First-principles data

Task: estimate the DFT (r2SCAN) result for SrCuSi (P63/mmc).
Answer: volume 23 Å³ per atom

Task: estimate the DFT (PBE) result for L21 CeCu₂In.
Answer: volume 19 Å³ per atom
As measured, it has a volume of 19.57 Å³/atom (diffraction).

Task: estimate the DFT (r2SCAN) result for MgPdPt (Imm2, orthorhombic).
Answer: volume 16 Å³ per atom

Q: What does DFT (r2SCAN) give for PuIr₂B₂C (I4/mmm, tetragonal)?
A: The volume is 13 Å³ per atom.

Task: estimate the DFT (r2SCAN) result for Th2Si(P2O7)3 (P-1) (no spin).
Answer: volume 14 Å³ per atom

Q: What does DFT (r2SCAN) give for IrSi₃ (P6₃/mmc, hexagonal)?
A: The volume is 15 Å³ per atom.
As measured, IrSi3 (P63mc) has a volume of 13.57 Å³/atom (diffraction).

Q: What does r2SCAN+rVV10 give for Na₂SrSnSe₄ (Fmm2, orthorhombic)?
A: The volume is 26 Å³ per atom.

Q: What does DFT (r2SCAN) give for Cs₂RbSbO₃ (P2₁3, cubic)?
A: The volume is 26 Å³ per atom.

Q: What does DFT (r2SCAN) give for SrRh₆As₄ (P-6m2, hexagonal)?
A: The volume is 16 Å³ per atom.
When SrRh6As4 (P-6m2) is measured, the volume is 15.66 Å³/atom (diffraction).

Q: What does DFT (r2SCAN) give for Li₂PdGe (Fm-3m, cubic)?
A: The volume is 13 Å³ per atom.

Task: estimate the r2SCAN+rVV10 result for Tl₃TaSe₄ (I-43m, cubic).
Answer: volume 30 Å³ per atom

Task: estimate the DFT (r2SCAN) result for MgNi₄O₅ (I4/m, tetragonal).
Answer: volume 9 Å³ per atom